Calculated properties

tetragonal ThNF [P4/nmm] by HSE06 -> calculated energy gap 4.04 eV; vs experimental value: ThNF (R-3m): band gap = 3.0 eV (approximate experimental value)
tetragonal MgHfCr₄Ga₂ [P4/mmm] by HSE06 -> calculated energy gap 0.67 eV
triclinic Na₂TiO₃ [P1̄] by HSE06 -> calculated energy gap 5.05 eV
tetragonal Na₂TlInTe₄ [I4̄2m] by r2SCAN+rVV10 -> calculated energy gap 0.26 eV